AlTa2 [P63/mmc, #194] | PET-OMat-S (machine-learned potential) | volume per atom: 17 Å^3/atom
BeMgTe4Zn2 [R3m, #160] | LDA+U | volume per atom: 27 Å^3/atom
Ge3Si2Sn [I-4m2, #119] | r2SCAN-L | volume per atom: 24 Å^3/atom
LaTeO3F [P-1], +0.5% uniaxial strain along [100] | PBEsol | volume per atom: 19 Å^3/atom
AlCa3 [P-6m2, #187] | r2SCAN+D3(BJ) | volume per atom: 35 Å^3/atom
B2 LuZn [Pm-3m] | PBEsol | volume per atom: 20 Å^3/atom; vs measured: volume = 21.27 Å³/atom (diffraction)
O5TaV [P-1, #2] | r2SCAN+D3(BJ) | volume per atom: 11 Å^3/atom; vs measured: O5TaV (Pnma): volume = 16.19 Å³/atom (diffraction)
P2Se [P21/m, #11], -0.75% biaxial strain in the (001) plane | LDA | volume per atom: 19 Å^3/atom
AsSiTe2Ti2 [P-4m2, #115] | r2SCAN+D3(BJ) | volume per atom: 21 Å^3/atom
AlCuSr2 [R3m, #160] | PBEsol | volume per atom: 33 Å^3/atom
P4Si3 [Fd-3m, #227] | r2SCAN+rVV10 | volume per atom: 17 Å^3/atom
CoPt4Ni [P4/mmm] | EAM (force field) | volume per atom: 14 Å^3/atom